Within LDA, BAlAsSb (space group P3m1) is found to have a D(E) averaged from about 0.2 eV below to about 0.2 eV above E$_F$ of 0.255 states/eV per atom and a Fermi velocity averaged over the Fermi surface of 5.289 10⁵ m/s.

Within r2SCAN, a chlorine dopant on a sulfur site in Mg3SSeTe (space group Imm2) (1-in-5 replacement) is found to have a unit-cell parameter a of 4.303 Å, a lattice constant b of 4.311 Å, a cell parameter along the c axis of 17.86 Å, an average distance from the impurity site to the 4 nearest atoms of 2.690 Å and a relative variation of the volume per atom of 1.714 %.

Within r2SCAN, SnPbSi3Ge5 (space group P1) is found to have a volumetric mass density of 5.280 g/cm^3, a ⟨d$_{NN}$⟩ of 2.457 Å, a unit-cell parameter a of 5.805 Å, a lattice constant b of 7.075 Å, a cell parameter along the c axis of 7.112 Å and a mean separation ⟨d⟩ between tin and its 4 closest neighbors of 2.634 Å.

Within r2SCAN, a (11-20) slab of 3R-calcium disilicide (7.6 Å film) is found to have a D(E) averaged from about 0.2 eV below to about 0.2 eV above E$_F$ of 0.580 states/eV per atom.

Within PBE, the In$_\text{Ge}$ defect in trigonal LaAl$_2$Ge$_2$ (space group P-3m1, #164) (1 in 12) is found to have a D(E) averaged from about 0.4 eV below to about 0.4 eV above E$_F$ of 0.365 states/eV per atom.

hexagonal TaSeTe (space group P-6m2, #187) was studied in LDA (remark: doubtful), where its D(E) averaged from about 0.4 eV below to about 0.4 eV above E$_F$ equals 0.779 states/eV per atom.

cubic Co$_3$Au (space group Pm-3m, #221) was studied in PBE, where its compression modulus equals 180 GPa.

The neutral molybdenum self-interstitial in Mo3ReS6Se2 (space group Cm) (cell size N_atoms = 24) was studied in r2SCAN+D3(BJ) (remark: doubtful: the cells may differ in a second way, such as a distortion that only some of them made, so their differences needn't come from the stated change), where its greatest distance moved by any host atom equals 2.976 Å.

Within PBEsol, the La$_\text{Ca}$ defect in rhombohedral CaPdF$_6$ (space group R-3, #148) (1 in 4) is found to have a total spin moment m$_s$ of the cell of 0.999 μB and a largest on-site spin moment of 0.205 μB.

Within PBE, the v$_\text{V}^{0}$ defect in trigonal VMoN$_2$ (space group P-3m1, #164) (36-atom cell) is found to have a mean radial displacement of the defect's first coordination shell (positive outward) of 0.054 Å and a greatest distance moved by any host atom of 0.133 Å.

Within HSE06@PBE, a (10-10) thin film of aluminum arsenide (about 14 Å thick) is found to have an E$_{vac}$ − E$_{VBM}$ of 5.7 eV.

Within PBE, the (11-20) face of KSn2AsBr2 (space group P-6m2) (film 4.2 angstroms in thickness) is found to have an E$_{vac}$ − E$_{VBM}$ of 4.4 eV.

tetragonal RuCuAl$_4$ (space group I422, #97) was studied in PBE, where its formation enthalpy equals -0.3 eV/atom.

Within PET-OMat-S (machine-learned potential), CoAg (space group P-6m2) is found to have a cell volume per atom of 15 Å^3/atom.

Within PBEsol, Al6As5P (space group Cm) is found to have a mean separation ⟨d⟩ between phosphorus and its 4 closest neighbors of 2.386 Å and a mean separation ⟨d⟩ between arsenic and its 4 closest neighbors of 2.456 Å.

Within MACE-MPA-0 (machine-learned potential), monoclinic HfGeSi$_4$N$_8$ (space group Pm, #6) is found to have a polycrystalline transverse sound velocity of 3.738 km s⁻¹ and a Debye temperature (elastic) of 548.0 K.

Within PBEsol, a (0001) slab of hexagonal CrSn$_2$ (space group P6$_4$22, #181) (5.0 Å film) is found to have a vacuum work function of 4.2 eV.

The Sb$_\text{S}$ defect (site 1 of 6) in trigonal Cd$_5$HgS$_6$ (space group P3m1, #156) (1 in 18) was studied in r2SCAN, where its substitutional energy equals 2.9 eV.

wurtzite aluminum nitride was studied in PBE, where its cell volume per atom equals 11 Å^3/atom. Experimentally, it has a volume of 10.43 Å³/atom (diffraction).

Within PBEsol, a (11-20) slab of trigonal GeSi$_3$C$_3$Sn (space group P3m1, #156) (6.7 Å film) is found to have a D(E) averaged from about 0.2 eV below to about 0.2 eV above E$_F$ of 0.269 states/eV per atom.

Within PBE, cubic Ta$_6$GaGe (space group Pm-3, #200) is found to have a cell volume per atom of 17 Å^3/atom.

Within rigid-ion Morse (force field), Mg3Zn2O5 (space group C2/m) is found to have a compression modulus of 176 GPa.

The (100) surface of In2Al2S5O (space group C2) (18.1 Å film) was studied in SevenNet-0 (machine-learned potential), where its surface energy per unit area equals 0.4 J/m^2.

Within vdW-DF, the V$_\text{O}^{0}$ defect in cubic tungsten trioxide (32-atom cell, W-rich) (remark: doubtful: it includes the strain energy of another functional's geometry) is found to have an E$_f$ of 0.4 eV.

orthorhombic ordered In$_{0.25}$Ga$_{0.75}$P$_{0.25}$As$_{0.5}$Sb$_{0.25}$ (space group Pmm2, #25) was studied in PBE, where its calculated bandgap equals 0.3 eV.

Co5Ni (space group P2/m) was studied in SevenNet-l3i5 (machine-learned potential), where its wavenumber of the lowest-lying optical phonon at the Brillouin zone centre (negative if imaginary) equals 87.93 1/cm.

The Na$_\text{i}^{0}$ defect in orthorhombic sodium selenate (space group Fddd, #70) (28-atom cell) was studied in PBE, where its greatest distance moved by any host atom equals 0.466 Å.

The Cu$_\text{i}^{0}$ defect in wurtzite gallium nitride (space group P6$_3$mc, #186) (36-atom cell) was studied in PBE, where its calculated largest energy gap near the Fermi level equals 1.192 eV and its calculated highest occupied to lowest unoccupied eigenvalue gap equals 0.000 eV. Experiment gives undoped GaN (hexagonal, P63mc) a band gap of 3.5 eV (0 K).

Within PBEsol, a (010) slab of orthorhombic Mg$_5$ZnO$_6$ (space group Cmmm, #65) (12.7 Å film) is found to have a surface energy per unit area of 1.0 J/m^2.

Within PBEsol, a (111) slab of antifluorite lithium oxide (10.5 Å film) is found to have an EA of 0.9 eV.

A neutral Si vacancy (site 1 of 2) in GeSi2N4 (space group Cc) (28-atom cell) was studied in LDA, where its calculated largest energy gap near the Fermi level equals 2.278 eV and its calculated highest occupied to lowest unoccupied eigenvalue gap equals 0.000 eV.

A (100) slab of orthorhombic ordered Zr$_{0.25}$Ti$_{0.75}$O$_2$ (space group Cmmm, #65) (9.7 Å film) was studied in PBE, where its calculated bandgap equals 1.6 eV.